| Crystal | Symmetry | Case | Theory | Remark | Highest-frequency Γ mode without LO–TO splitting [1/cm] | expt. |
|---|---|---|---|---|---|---|
| ordered Mg0.5Zn0.5O | P3m1, trigonal | ε_[0001] = -1%, uniaxial | PBE | without LO-TO splitting | 517 | - |
| NiCu2 | I4/mmm, tetragonal | (001)-plane biaxial strain: +1.6% | PET-MAD-S 1.6 (machine-learned potential) | without LO-TO splitting | 250 | - |
| GaB3N2P2 | P3m1, trigonal | - | GFN1-xTB (tight binding) | without LO-TO splitting | 858 | - |
| NaCaAsO4 | Pnma | +4.5% biaxial strain in the (001) plane, other dimensions held | PET-OMat-S (machine-learned potential) | without LO-TO splitting | 809 | - |
| InGa3Se3S | P3m1 | at 4 GPa | r2SCAN+rVV10 | without LO-TO splitting | 340 | - |
| In2AlP3 | P3m1, trigonal | (11-20)-plane biaxial strain: +1% | PBE | without LO-TO splitting | 407 | - |
| ZnTe | P6422, hexagonal | +2.25% biaxial strain in (0001), no Poisson relaxation | r²SCAN | without LO-TO splitting | 174 | unstrained ZnTe (zinc blende, F-43m): highest zone-centre phonon = 177 cm⁻¹ (single crystal, 300 K, off-resonance Raman) |
| AgGa | Pm-3m, cubic | - | PBEsol | without LO-TO splitting | 123 | - |